First-principles data

BaWNF5 (space group P21) / HSE06 (remark: with spin-orbit coupling) / energy relative to competing phases: 31 meV/atom
tetragonal La$_3$MgH$_4$ (space group P4/mmm) / r2SCAN, with independent particles / film extinction coefficient at 193 nm: 1.47 / film n at 193 nm: 1.28
rhombohedral SrMn(CO$_3$)$_2$ (space group R$\bar{3}$) / r2SCAN+U, with HSE06's ε∞ / static k value: 11
Ti9O2N4 (space group P-3c1) / r2SCAN, for the best-conducting or the mean polarisation (remark: above a zero of ε1 at 0.59 eV that is too damped to count) / lowest plasmon energy ħω_p (highest-conductivity or averaged polarization): 13.74 eV
tetragonal Ag2MgSiTe4 (space group I-4, #82) / r2SCAN / shear modulus G: 14 GPa / Young's modulus: 38 GPa
orthorhombic HgNpO$_4$ (space group Immm) / r2SCAN+U / atomic volume: 18 Å^3/atom
rhombohedral Li$_2$YScC$_2$ (space group R3m) / r2SCAN / atomic volume: 14 Å^3/atom
trigonal Mo$_2$Tc (space group P$\bar{3}$m1) / r2SCAN with the coupling to phonons / linear specific heat coefficient at the r2SCAN level: 19.54 mJ/(mol K²)
triclinic CsW$_2$(NO$_2$)F$_{14}$(1 1 0) surface (space group P$\bar{1}$) / r2SCAN+rVV10 / surface energy γ: 0.2 J/m^2
Zn2WO4 (space group C2/c) / phonons at Γ and the response to a field (r2SCAN+U) / static relative permittivity supplied to AMSET: 19.6 / effective polar-optical-phonon (POP) energy: 42 meV
Sc3SbTe2 (space group Immm) / r2SCAN+rVV10, for the best-conducting or the mean polarisation (remark: above a zero of ε1 at 1.35 eV that is too damped to count) / lowest plasmon energy ħω_p (highest-conductivity or averaged polarization): 16.41 eV
orthorhombic Rb$_4$CuCdSnAs (space group Pmma) / r2SCAN / ρ: 4.00 g/cm³ / energy relative to competing phases: 32 meV/atom / cohesive energy: 2.08 eV atom⁻¹
cubic Th$_3$N$_4$ (space group I$\bar{4}$3d) / r2SCAN / atomic volume: 16 Å^3/atom; vs experiment: Th3N4 (R-3m): volume 16.96 Å³/atom (diffraction)
trigonal ScAl$_{13}$N$_{14}$ (space group P3) / r2SCAN / high-frequency dielectric constant ε$_∞$ (r2SCAN): 4.38
trigonal BiTe$_4$I (space group P3m1), temperature: 600, bands: hse06, carriers: holes, doping: 19 / phonons at Γ and the response to a field (r2SCAN) / static relative permittivity supplied to AMSET: 64.6 / effective polar-optical-phonon (POP) energy: 16 meV
hexagonal Li$_5$Pd$_4$Pt (space group P$\bar{6}$m2) / r2SCAN / shear modulus G: 39 GPa / Young's modulus: 104 GPa
trigonal CuSiSe (space group P$\bar{3}$m1) / r2SCAN+rVV10 / ρ: 4.79 g/cm³ / energy relative to competing phases: 192 meV/atom / cohesive energy: 3.98 eV atom⁻¹ / electronic DOS g(E$_F$): 0.15 per eV per atom
monoclinic PdB$_5$P$_7$O$_{26}$ (space group P2) / HSE06 / calculated E$_g$: 3.5 eV
rhombohedral MgSn$_3$Te$_4$ (space group R3m) / r2SCAN+rVV10 / bulk modulus: 36 GPa
hexagonal Ti$_4$Se$_3$S (space group P$\bar{6}$m2) / r2SCAN / atomic volume: 17 Å^3/atom
MgAl2Zr6N9 (space group R3m) / r2SCAN / optical transmission window width above the lowest-energy plasmon: 0.32 eV / spectral width of the hyperbolic region: 0.28 eV / CIELAB chroma: 83 / lightness in CIE L*a*b* colour space: 87 / color coordinate a*: 1 / b* (yellowness/blueness): 83
cubic SrPb$_3$Se$_4$ (space group Pm$\bar{3}$m), temperature: 300 / Boltzmann equation in r2SCAN+rVV10 / mean phonon Γ/ω at 300 K (r2SCAN BTE): 9.93 %
monoclinic RbGaP$_2$ (space group P2$_1$), temperature: 300 / r2SCAN / phonon thermal conductivity along the c axis at 300 K from r2SCAN Boltzmann transport calculations: 1.30 W/m-K
triclinic Cu$_5$O$_2$(AsO$_4$)$_2$ (space group P$\bar{1}$) / r2SCAN+U / shear modulus G: 45 GPa / Young's modulus: 115 GPa